Simulation summary

| Crystal | Space group | System | Theory | Computed band gap [eV] | experiment |
|---|---|---|---|---|---|
| In3Al2As5 | R3m | +3% uniaxial strain along [0001] | GW (G₀W₀@r2SCAN) | 0.82 | - |
| NaBaSrO6I | F-43m | - | mBJ | 4.77 | - |
| lithium iodate | #173 | - | DFT (PBEsol) | 3.30 | band gap 4.37 eV (298 K) |
| Zr3BN | #148 | - | hybrid DFT (HSE06) | 0.00 | - |
| Ca2MgY | P4mm | - | hybrid DFT (HSE06) | 0.00 | - |
| Sc4S | #166 | at 1 GPa | HISS | 0.00 | - |
| Pb2Hg3Te5 | #119 | - | DFT (r2SCAN) | 0.51 | - |
| SnTiSe2Te2 | #10 | - | hybrid DFT (HSE06) | 0.00 | - |
| ordered MgSe0.5Te0.5 | #156 | - | hybrid DFT (HSE06) | 2.63 | - |
| titanium diselenide | #227 | - | PBEsol+DMFT | 0.00 | TiSe2 (1T, normal (undistorted) phase, P-3m1): band gap 0.08 eV (single crystal, ARPES) |
| SrZnPt2Sn | #119 | - | hybrid DFT (HSE06) | 0.00 | - |
| MgTi | #187 | - | hybrid DFT (HSE06) | 0.00 | - |
| ordered Pd2In0.5Ga0.5Al2 | #12 | uniaxial [001] strain of -2% | SOGGA | 0.00 | - |
| Hg3Zn3S4Se2 | #156 | - | hybrid DFT (HSE06) | 1.23 | - |
| ordered Ba2In0.5Ga2.5Si | #44 | - | GAM | 0.00 | - |
| LuNi4Ge | #216 | - | HSE12s | 0.00 | - |